1. Al: r2SCAN+D3(BJ) volume per atom 15.6 A^3/atom [measured: volume 16.60 Å³/atom (diffraction)]
2. AlB7N8 (space group Imm2), at 1.5 GPa: PBE+D3(BJ) volume per atom 9.1 A^3/atom
3. Pt4C (space group Pm-3m): PET-OMat-S (machine-learned potential) volume per atom 14.4 A^3/atom
4. Mo2Ti2CN3 (space group Pmm2): PET-MAD-S 1.6 (machine-learned potential) volume per atom 9.9 A^3/atom
5. Cd4MnSe5 (space group R3m), at 2 GPa: DFT (LDA) volume per atom 25.9 A^3/atom
6. Tm3Mn3C (space group P2_1/c): DFT-PBE volume per atom 19.1 A^3/atom
7. Ag3Cu4Al5 (space group Cmm2), at 5 GPa: EAM (force field) volume per atom 15.1 A^3/atom
8. SnHfSiO6 (space group P2), -1.5% uniaxial strain along [010]: DFT (LDA) volume per atom 19.6 A^3/atom
9. Sn5Bi3 (space group R3m): DFT-PBEsol volume per atom 29.6 A^3/atom
10. ZrAl4Nb3N8 (space group R3m), at 10 GPa: DFT (LDA) volume per atom 9.1 A^3/atom
11. ordered W0.5Mo0.5Te2 (space group P-6m2): rev-vdW-DF2 volume per atom 25.4 A^3/atom
12. Mg3Al2O6 (space group R3m), at 8 GPa: SevenNet-l3i5 (machine-learned potential) volume per atom 10.3 A^3/atom